We ran DD-PBE0 on barium calcium oxide (BaCa3O4) (Pm-3m, cubic) and found that its computed energy band gap is 4.8 eV. We ran DFT (PBEsol) on VNiPt2 intermetallic (P4/mmm, tetragonal) and found that its computed energy band gap is 0.0 eV. When titanium nickel germanide (TiNiGe) (P-62m, hexagonal) is calculated with HSEsol, the computed energy band gap is 0.0 eV. When InAl3N2As2 (P3m1, trigonal) (biaxially strained by +1% in the (11-20) plane) is calculated with hybrid DFT (HSE06), the computed energy band gap is 0.0 eV. When Zr5V intermetallic (C2/m, monoclinic) is calculated with HISS, the computed energy band gap is 0.0 eV. When rubidium yttrium scandium sulfide (Rb2YScS4) (P2/m, monoclinic) is calculated with DD-RSH-CAM+SOC, the computed energy band gap is 3.7 eV. In the lab, Si0.5Ge0.5 (alloy, amorphous) shows an optical gap of 1.43 eV (film, hydrogenated a-Si,Ge:H, about 50 at.% Ge, magnetron sputtered, Tauc plot). When zinc-blende SiGe (biaxially strained by +1.2% in the (111) plane) is calculated with DFT (PBEsol), the computed energy band gap is 0.4 eV. In the lab, Cu2ZnSnSe4 (tetragonal, I-4) shows a band gap of 1.0 eV. When wurtzite-stannite copper zinc tin selenide is calculated with hybrid DFT (HSE06), the computed energy band gap is 0.7 eV. Measurements on ZnTe (cubic, F-43m) find a band gap of 2.25 eV (300 K). We ran DFT-LDA on ZnTe (P63/mmc) and found that its computed energy band gap is 0.0 eV. When VRhCo4 intermetallic (F-43m, cubic) is calculated with r2SCAN+rVV10 (remark: doubtful), the computed energy band gap is 0.0 eV. In the lab, GeP (C2/m) shows a band gap of 0.9 eV. We ran r2SCANh on GeP (germanium monophosphide) (P-3m1, trigonal) and found that its computed energy band gap is 0.3 eV. When barium gallium aluminum selenide (BaGaAlSe4) (P4/nbm, tetragonal) (biaxially strained by +1.5% in the (001) plane) is calculated with DFT (r2SCAN), the computed energy band gap is 2.5 eV. When RbNaMgO2 (C2/c) is calculated with hybrid DFT (HSE06), the computed energy band gap is 4.2 eV. We ran DD-r2SCANH on tin zinc oxide (Sn3ZnO4) (Pm, monoclinic) and found that its computed energy band gap is 2.2 eV. We ran M06-SX on YPt2Li intermetallic (I4/mmm, tetragonal) (using the YPt2Cu cell parameters) and found that its computed energy band gap is 0.0 eV. When BaCN2 (barium carbodiimide) (R-3m, rhombohedral) (biaxially strained by +0.5% in the (0001) plane) is calculated with hybrid DFT (HSE06), the computed energy band gap is 4.0 eV. We ran hybrid DFT (HSE06) on Cu2ZnSnS2Te2 (Fmm2) (at 2 GPa) and found that its computed energy band gap is 0.5 eV. As measured, unstrained CoAl (Pm-3m) has a band gap of 0 eV (metallic, no gap). When B2 cobalt monoaluminide (strained +1.2% in shear between [110] and [001]) is calculated with GW (G₀W₀@PBEsol), the computed energy band gap is 0.0 eV. We ran DD-PBE0 on KNO2 (potassium nitrite) (Cm, monoclinic) and found that its computed energy band gap is 7.8 eV. We ran DFT (PBEsol) on InScB2P4 (I-42m, tetragonal) and found that its computed energy band gap is 0.0 eV. When ZnAsS3 (C2/m, monoclinic) (biaxially strained by +0.5% in the (001) plane) is calculated with rVV10, the computed energy band gap is 1.1 eV. We ran mBEEF on Mg2LaPtGa intermetallic (I4mm, tetragonal) and found that its computed energy band gap is 0.0 eV. We ran hybrid DFT (HSE06) on Hf6PtAl2 (P-62m) and found that its computed energy band gap is 0.0 eV. We ran DFT (r2SCAN) on lithium mercury bismuth fluoride (LiHgBiF6) (P3, trigonal) and found that its computed energy band gap is 3.6 eV. When ZrMo2SiC4 (P3m1) is calculated with LAK, the computed energy band gap is 0.0 eV. When WNbRuCu intermetallic (P2/m, monoclinic) is calculated with optB88-vdW, the computed energy band gap is 0.0 eV. In the lab, PbSe0.5Te0.5 (alloy, Fm-3m) shows a band gap of 0.3 eV (300 K, optical gap). When Pb2SeTe (Pmmn, orthorhombic) is calculated with hybrid DFT (HSE06), the computed energy band gap is 0.9 eV. When SrSc2O4 (strontium scandate) (P21/m, monoclinic) is calculated with r2SCAN0, the computed energy band gap is 6.8 eV. We ran GW (G₀W₀@HSE06) on palladium lead fluoride (PdPbF6) (R-3, rhombohedral) (biaxially strained by +1% in the (0001) plane) and found that its computed energy band gap is 5.3 eV. We ran DFT (PBEsol) on Ru2HfSi (P4/mmm) and found that its computed energy band gap is 0.0 eV. When Pb3Sn2SeTe4 (I4mm, tetragonal) is calculated with TASK, the computed energy band gap is 0.8 eV. We ran BEEF-vdW on SnGe2 (P-3m1) (+1% biaxial strain in the (0001) plane) and found that its computed energy band gap is 0.0 eV.